NbVC$_2$ [R$\bar{3}$m, No. 166]
functional: r2SCAN meta-GGA
calculated band gap: 0.00 eV

MgSiTe4Tl2 [No. 121]
functional: HSEsol
calculated band gap: 0.90 eV

RbDy2CuSe4 [Cmcm]
functional: r2SCAN meta-GGA
remark: 4f levels left out
calculated band gap: 1.13 eV

Hg3Te2Br2 [R32]
functional: HSE06 hybrid DFT
calculated band gap: 2.67 eV
measured: Hg3Te2Br2 (I213): band gap = 2.5 eV

Sr$_2$RhNbO$_6$ [P2$_1$/c, No. 14]
functional: DFT (PBE)
calculated band gap: 0.99 eV

Ag2I6Pd [No. 162]
functional: HSE06 hybrid DFT
calculated band gap: 0.09 eV

MnCrO$_5$ [C2/c, No. 15]
functional: r²SCAN+U
calculated band gap: 0.00 eV

CaBeSiO4 [I-4]
functional: HSE06 hybrid DFT
calculated band gap: 7.37 eV

alpha-NaAlO2 [R-3m]
functional: DFT (PBEsol)
calculated band gap: 4.93 eV

K$_2$Ba$_2$OTe$_2$ [I4/mmm, No. 139]
functional: r²SCAN+rVV10
calculated band gap: 2.73 eV

Al2SnO4 [Ama2]
functional: r²SCAN+rVV10
calculated band gap: 3.96 eV

Re$_3$SbTe$_3$ [P$\bar{1}$, No. 2]
functional: HSE06 hybrid DFT
calculated band gap: 0.39 eV

Ni2SnTm [No. 225]
functional: r2SCAN meta-GGA
remark: 4f levels left out
calculated band gap: 0.00 eV

Cs$_2$AgGaBr$_6$ [R$\bar{3}$m, No. 166]
functional: HSE06 hybrid DFT
calculated band gap: 1.82 eV

Sc(SO$_4$)Br [C2/c, No. 15]
functional: r²SCAN+rVV10
calculated band gap: 3.96 eV

tetragonal double perovskite Ba$_2$HoTaO$_6$
functional: HSE06 hybrid DFT
remark: 4f levels left out
calculated band gap: 5.09 eV